At the r2SCAN meta-GGA level, Nb2Cr3Ni7P11S2 (P3m1, trigonal) shows a largest atom-resolved magnetic moment of 1.59 μB, a magnetisation μ_0M of 0.00 T, a magnitude of the spin polarisation P at the Fermi energy of 0.00 % and an E(lowest non-FM order) − E(FM) of -40 meV per magnetic atom. At the RPBE level, a (001) slab of W10Ge10Si9 (P-4, tetragonal) (slab: large) shows a RPBE adsorption energy of H of -0.15 eV, a RPBE adsorption energy of Cl of -0.71 eV and a difference in energy of adsorption (H minus Cl) at the GGA-RPBE level of 0.56 eV. At the r2SCAN+rVV10 level, PdSi4Se8 (P-4, tetragonal) shows an enthalpy of formation of -0.39 eV atom⁻¹. According to r2SCAN+rVV10, Cu2MgSnTe4 (I-42m, tetragonal) has a modulus of elasticity in shear of 19 GPa and an E of 51 GPa. According to r2SCANh, Cu2CdSiTe2S2 (C2) has an atomic volume of 23.2 Å3/atom. At the HSE06 hybrid DFT level, orthorhombic YF3 (Pnma) shows a calculated smallest valence-to-conduction band separation at the same k-point of 10.26 eV and a bandgap calculated with spin–orbit coupling (SOC) of 10.25 eV. According to r2SCAN meta-GGA, the (110) surface of Rb2BeSiO4 (F-43m) has a valence band maximum below the vacuum level of 3.32 eV. At the r2SCAN meta-GGA level, CsIn4As3Se2 (P-4m2, tetragonal) shows an ε_∞ (r2SCAN) of 8.49. According to an estimate of Ce³⁺'s light (r2SCAN+U ΔSCF and a learned potential's force constants, scaled to measurement), SrLu2O4 (Pnma, orthorhombic) has an estimated Ce³⁺ 5d→4f emission energy of 2.30 eV. At the r2SCAN meta-GGA level, Hf3Al3C5 (P63/mmc) shows a γ (most stable face and termination) of 1.52 J/m2 and an electron work function for the energetically most favorable surface orientation and termination of 4.25 eV. At the r2SCAN+rVV10 level, the (100) surface of PbLu2Se4 (Pnma) shows a surface energy γ of 0.66 J/m2. At the r2SCAN+rVV10 level, CuAu2NbSe4 (P-42m, tetragonal) shows a calculated smallest valence-to-conduction band separation at the same k-point of 1.30 eV. At the r2SCAN meta-GGA level, Zr3Ti6SbO20 (P1, triclinic) shows a modulus of elasticity in shear of 76 GPa and an E of 200 GPa. According to r2SCAN meta-GGA, the (110) surface of Sr12Ga8Al6O32Te (I-4) (remark: may be polar) has a surface energy γ of 1.07 J/m2. At the r2SCAN meta-GGA level, a (001) slab of MgGaAl (Pnma, orthorhombic) shows a work function Φ of 3.91 eV. According to r2SCAN meta-GGA, MnFe6Hg (P4/nmm, tetragonal) has a Wulff-averaged surface energy of 0.94 J/m2, a proportion of the equilibrium particle surface occupied by the dominant facet type of 63 % and a particle elongation (Gibbs–Wulff construction) of 1. At the r2SCAN meta-GGA level, HgBe2Te3 (I-4m2) shows a ρ of 6.28 g/cm3, a ΔE vs. competing phases of 52 meV atom⁻¹ and a cohesion energy of 2.80 eV atom⁻¹. At the r2SCAN meta-GGA level, VOsIrZn (R-3m, rhombohedral) shows a ρ of 15.35 g/cm3, a ΔE vs. competing phases of 9 meV atom⁻¹, a cohesion energy of 5.70 eV atom⁻¹ and an electronic density of states at the Fermi level N(E_F) of 0.16 per eV per atom. According to r2SCAN meta-GGA, Ag2Nb7O19 (C2) (remark: the magnetic order is undecided) has a net magnetization of 0.00 μ_B/atom. At the HSE06 hybrid DFT level, ZnGeN2 (P3m1, trigonal) shows an atomic volume of 10.2 Å3/atom. In the lab, ZnGeN2 (Pna21) shows a volume of 11.40 Å³/atom (diffraction). At the r2SCAN meta-GGA level, K2Na2GaVN4 (P21/c) shows a ρ of 3.25 g/cm3, a ΔE vs. competing phases of 23 meV atom⁻¹ and a cohesion energy of 3.58 eV atom⁻¹. At the r2SCAN meta-GGA level, Ti5CN3 (R3m) (remark: the magnetic order is undecided) shows a largest atom-resolved magnetic moment of 0.27 μB, a magnetisation μ_0M of 0.00 T, a magnitude of the spin polarisation P at the Fermi energy of 0.00 % and an E(lowest non-FM order) − E(FM) of -1 meV per magnetic atom. According to r2SCAN meta-GGA, NaTa4Ni20Cu4Te4 (P4/mmm, tetragonal) has an atomic volume of 14.8 Å3/atom. At the r2SCAN0 level, LaSc7In8F48 (R-3, rhombohedral) shows an atomic volume of 16.2 Å3/atom. According to r2SCAN meta-GGA, U5Ge3 (I4/mcm, tetragonal) (no spin) has a ρ of 14.07 g/cm3, a cohesion energy of 4.98 eV atom⁻¹ and an electronic density of states at the Fermi level N(E_F) of 1.96 per eV per atom. According to r2SCAN meta-GGA, Sn2Ta2O7 (C2/c, monoclinic) has an enthalpy of formation of -2.47 eV atom⁻¹. At the r2SCAN meta-GGA level, Mg3Mn4ScTi4O16 (P2/m) shows a calculated band gap of 0.45 eV. At the r2SCAN meta-GGA level, the (105) surface of LiTa3Ru4 (I4/mmm) shows a surface energy γ of 2.97 J/m2. According to RPBE, the (10-12) surface of ScHf2N3 (P-3m1) (slab: large) has a RPBE adsorption energy of H of -0.40 eV. According to r2SCAN+U+rVV10, SrV2F12 (C2/c, monoclinic) has an enthalpy of formation of -3.11 eV atom⁻¹. According to r2SCAN meta-GGA, Mo3Co2Si3 (Cmcm) has a net magnetization of 0.18 μ_B/atom. According to r2SCAN meta-GGA, a (111) slab of URh6Sn (P4/mmm, tetragonal) has a surface energy γ of 1.93 J/m2.